[r2SCAN+D3(BJ)-ATM] AlAu2Ca [R-3m, no. 166], (11-20) surface plane, 6.7 Å film: E_vac − EF = 3.09 eV
[r²SCAN] AlPd4Mg3 [I4/mmm, no. 139], neutral aluminum antisite on the palladium site, 32-atom cell (remark: doubtful: a label or description may not fit the structure that was computed): mean radial shift ⟨Δr⟩ of the defect's first neighbours (negative if inward) = 0.035 Å
[HSE12s] Al6As5Sb [R3]: theoretical largest Eg near the Fermi energy = 2.131 eV, theoretical electronic gap between occupied and empty levels = 2.131 eV
[r2SCAN+SOC] Sn12ScLa3 [P4/mmm, no. 123], neutral tin vacancy defect (site 1 of 5), 32-atom cell, from the pure elements (remark: doubtful: it includes the strain energy of another functional's geometry): defect formation energy = 0.63 eV
[r²SCAN] copper sesquioxide [Fdd2, no. 43], (110) surface plane, 7.5 Å film: mean nearest-neighbour (NN) spacing = 1.738 Å, vertical distance between the film's topmost and bottommost nuclei = 6.490 Å, smallest interatomic separation = 1.356 Å
[PBEsol+DMFT] Ti5Ge3O [P63/mcm]: maximum dynamically screened moment of a d shell in the paramagnetic state = 0.155 μB, instantaneous d-shell moment (maximum over sites) = 1.644 μB
[PBEsol] triclinic bismuth orthotantalate, germanium atom occupying an oxygen lattice site (site 8 of 8), 1 in 16: theoretical largest Eg near the Fermi energy = 1.066 eV, theoretical electronic gap between occupied and empty levels = 1.066 eV [measured: undoped BiTaO4 (P-1): band gap 3.06 eV (powder, UV-vis diffuse reflectance)]
[r²SCAN] GaAl4As5 [I-4m2], (100) surface, 8.0 Å film: specific surface energy = 0.82 J/m2